DFT results

In the lab, AlN (wurtzite, P63mc) at ambient pressure shows a band gap of 6.2 eV (298 K). HSE06+D3(BJ) gives wurtzite AlN in P63mc (at 6 GPa) a calculated E_gap of 5.80 eV.
LAK gives Al1 N4 Sc3 in I4/mmm (ε_biax = -0.5% in the (001) plane) a calculated E_gap of 0.99 eV.
PW91 predicts that C2 Ta1 Zr1 in I41/amd has a calculated E_gap of 0.00 eV.
PBEsol gives Ag1 S2 Sc1 in R-3m a calculated E_gap of 1.25 eV.
HSE06@PBE predicts that Hg1 S2 Zn1 in P3m1 has a calculated E_gap of 1.45 eV.
GW (G0W0@PBE) gives In1 N2 Sc1 in P-4m2 a calculated E_gap of 2.10 eV.
Measurements on CdTe (F-43m) at ambient pressure find a band gap of 1.51 eV (single crystal, 300 K, optical absorption). HSE06 predicts that zinc-blende CdTe in F-43m (at 2 GPa) has a calculated E_gap of 1.73 eV.
LDA gives Ir1 Nb1 Pt1 Ru1 in P4mm a calculated E_gap of 0.00 eV.
HSE06@PBE predicts that sodium monoxide in Fm-3m (external pressure of 5 GPa) has a calculated E_gap of 3.86 eV.
PW91 gives Au3 Ta1 in Fm-3m a calculated E_gap of 0.00 eV.
r²SCAN gives Au3 Cu1 Sc4 in Im-3m a calculated E_gap of 0.00 eV.
In experiments on LiF (Fm-3m) at ambient pressure, the band gap is 13.6 eV (direct, at zone centre). GW (G0W0@PBEsol) predicts that lithium fluoride in Fm-3m (external pressure of 4.5 GPa) has a calculated E_gap of 14.04 eV.